Simulation summary

According to PBEsol, D0c Pt₃Al has an elastic Debye temperature of 307.9 K. At the PBEsol level, delta-TiH2 (space group Fm-3m) shows a density of states within about 0.2 eV of the Fermi level of 0.566 states/eV per atom and a mean Fermi velocity of 1.933 10⁵ m/s. At the r²SCAN level, hcp yttrium shows a volume of 33.5 Å³ per atom. Measurements on Y (P63/mmc) find a volume of 33.18 Å³/atom (diffraction). At the PBEsol level, hcp magnesium (+0.5% biaxial strain in the (0001) plane) shows a resistivity at 300 K of 3.9 μΩ cm. When unstrained Mg (P63/mmc) is measured, the resistivity is 4.5 μΩ cm (298 K, 99.8% Mg). According to PET-OMAD-S (machine-learned potential), LiMgRhSn (space group F4̄3m) has a longitudinal speed of sound in a polycrystal of 4.741 km/s, a transverse speed of sound in a polycrystal of 2.538 km/s and an elastic Debye temperature of 335.4 K. At the HSE06@PBE level, hexagonal cadmium sulfide (at 1.5 GPa) shows a calculated smallest direct gap of 2.172 eV. In experiments on CdS (P63mc) at ambient pressure, the band gap is 2.42 eV. At the r²SCAN level, rock-salt titanium nitride (+2.4% uniaxial strain along [111]) shows a volume of 9.6 Å³ per atom. Experiment gives unstrained TiN (Fm-3m) a volume of 9.49 Å³/atom (diffraction). At the PW91 level, rock-salt NbC (space group Fm-3m) shows a density of states within about 0.2 eV of the Fermi level of 0.364 states/eV per atom and a mean Fermi velocity of 8.138 10⁵ m/s. At the PBEsol level, TlPd₃ (space group I4/mmm) (on the lattice of NbPd3) shows a density of states within about 0.2 eV of the Fermi level of 0.508 states/eV per atom and a mean Fermi velocity of 6.002 10⁵ m/s. At the PBEsol level, ordered Ga₀.₂₅Al₀.₇₅As (space group P4̄3m) shows a volume of 22.9 Å³ per atom. At the PBE level, Ru₂P (diruthenium phosphide) (space group Fm3̄m) shows a density of states within about 0.2 eV of the Fermi level of 1.276 states/eV per atom, a mean Fermi velocity of 4.818 10⁵ m/s, a shear modulus (Hill average) of 52.37 GPa, a Young's modulus (Hill average) of 146.8 GPa, an elastic constant C11 of 419.2 GPa and an elastic constant C12 of 162.7 GPa. At the PBEsol level, half-Heusler lithium zinc phosphide (at 12 GPa) shows a volume of 13.4 Å³ per atom. In experiments on LiZnP (F-43m) at ambient pressure, the volume is 16.08 Å³/atom (diffraction). According to LDA, NaCl-type strontium oxide has a volume of 16.2 Å³ per atom. When it is measured, the volume is 17.18 Å³/atom (diffraction). According to PET-OMAD-S (machine-learned potential), Ga3P2Sb (space group P3m1) has a shear modulus (Hill average) of 36.07 GPa, a Young's modulus (Hill average) of 91.55 GPa, an elastic constant C11 of 116.7 GPa, an elastic constant C12 of 42.40 GPa, an elastic constant C13 of 34.59 GPa and an elastic constant C33 of 138.5 GPa. According to PW91, cubic barium stannate (space group Pm3̄m) (at 10 GPa) (remark: doubtful) has a hole mass (harmonic mean over directions) of 0.969 m_e. According to r²SCAN, NiCuSn (space group P3m1) has a resistivity times mean free path, ρλ (in the basal plane) of 8.202 10⁻¹⁶ Ω m² and a resistivity times mean free path, ρλ (along c) of 8.968 10⁻¹⁶ Ω m². At the PBE level, YAuSn (space group P6₃mc) shows a density of states within about 0.2 eV of the Fermi level of 0.148 states/eV per atom. At the PET-OMat-S (machine-learned potential) level, RhCuIn₂ (space group P4/mmm) shows a lowest optical phonon at the zone centre (negative if imaginary) of 89.96 cm⁻¹. At the PBE level, CaIn₂ (space group P6₃/mmc) shows a volume of 27.7 Å³ per atom. At the r²SCAN level, TaHfWC3 (space group I4mm) shows a density of 14.27 g/cm³, a mean distance to the nearest neighbour of 2.222 Å, a lattice constant a of 3.167 Å, a lattice constant c of 13.44 Å and a mean distance from the Hf site to its 6 nearest neighbours of 2.251 Å. At the r²SCAN level, MgGeP₂ (magnesium germanium phosphide) (space group R3̄m) shows a density of states within about 0.2 eV of the Fermi level of 0.432 states/eV per atom and a mean Fermi velocity of 5.680 10⁵ m/s. At the PBEsol level, Hf2Au (space group I4/mmm) (remark: without LO-TO splitting) shows a top optical phonon of 168 cm⁻¹. According to LDA, D03 LaMg₃ has a volume of 25.4 Å³ per atom. Measurements on it find a volume of 26.29 Å³/atom (diffraction). According to PBEsol, LuZnSn (space group F4̄3m) (remark: without LO-TO splitting) has a top optical phonon of 181 cm⁻¹.